r²SCAN+D3(BJ) run on beta-gallium(II) sulfide, +3% [11-20] uniaxial strain finished: volume = 21.8 Å³ per atom [measured: unstrained GaS (P63/mmc): volume 21.57 Å³/atom (diffraction)]
r²SCAN+D3(BJ) run on Pd3TeSe5 (space group R3) finished: density of states within about 0.2 eV of the Fermi level = 0.401 states/eV per atom
mBEEF run on La3GaO (space group Pm-3m) finished: density of states within about 0.2 eV of the Fermi level = 0.615 states/eV per atom
PBEsol run on Mn3Ge4S3Se4 (space group R3m) (remark: not the ground state) finished: volume = 19.2 Å³ per atom